Simulation summary

We ran HSE06 on BaPb3Sb2O [I4mm] and found that its volume is 30.1 Å³ per atom.

When Nb2Pd [I4/mcm] is calculated with HSE06 (remark: doubtful: the average over energy may be far from the value at the Fermi level itself, and can even change the other way), the density of states within about 0.2 eV of the Fermi level is 0.858 states/eV per atom.

We ran r2SCAN on LaN [P63/mmc] (on the lattice of YN) and found that its mean distance to the nearest neighbour is 2.320 Å and its mean distance from the La site to its 5 nearest neighbours is 2.373 Å.

We ran PET-OMat-S (machine-learned potential) on Al$_{2}$InSbAs$_{2}$ [#8] and found that its volume is 27.5 Å³ per atom.

When L12 InAg$_{3}$ is calculated with HSEsol, the volume is 17.8 Å³ per atom. When InAg3 (Pm-3m) is measured, the volume is 17.79 Å³/atom (diffraction).

We ran PET-MAD-S 1.6 (machine-learned potential) on K$_{2}$Fr$_{2}$OCl$_{2}$ [#139] and found that its volume is 34.5 Å³ per atom.

When MgCd2SeTe2 [Cm] is calculated with r²SCAN-L, the volume is 32.4 Å³ per atom.

When Se [C2/m] is calculated with HSE06+D3(BJ), the volume is 26.8 Å³ per atom. When Se (P21/c) is measured, the volume is 30.13 Å³/atom (diffraction).